[PBEsol+D3(BJ)] CdI2-type silicon disulfide, -1% strain applied along the [11-20] axis: volume = 16.8 Å³ per atom [experiment: unstrained SiS2 (I-42d): volume = 21.34 Å³/atom (diffraction)]
[r2SCAN+rVV10] Cs2KZrOH5 in I4mm: computed smallest direct gap = 2.855 eV
[DFT (r2SCAN)] Ba2CaWO6 in C2/m, +2% uniaxial strain along [001], other dimensions held: energy relative to the unstrained cell = 3.838 meV/atom, uniaxial stress, positive in tension = 4.026 GPa
[DFT (PBEsol)] Ga2BAs3 in P3m1 (remark: without LO-TO splitting): top optical phonon = 626 cm⁻¹
[DFT (PBEsol)] NbPtGa in F-43m (remark: without LO-TO splitting): top optical phonon = 215 cm⁻¹
[rVV10] SiSeS in P2/m (remark: without LO-TO splitting): top optical phonon = 489 cm⁻¹
[DFT (PBEsol)] Rb2TlAsO4 in Imm2 (remark: doubtful): hole mass (harmonic mean over directions) = 1.080 m_e
[DFT (r2SCAN)] MgZrCuAg in F-43m (remark: without LO-TO splitting): top optical phonon = 253 cm⁻¹
[optB86b-vdW] Mo5W in P4/mmm (remark: doubtful): density of states within about 0.2 eV of the Fermi level = 0.561 states/eV per atom
[AK13] InAl2N3 in P3m1, +2.25% equibiaxial strain in (10-10), other strain components zero: mean electronic relative permittivity = 5.010, long-wavelength refractive index (mean over directions) = 2.238
[DFT (PBEsol)] RhGe2 in I4/mcm: bulk modulus = 157 GPa
[hybrid DFT (HSE06)] La6Sc2SO in Fm-3m: computed band gap = 0.00 eV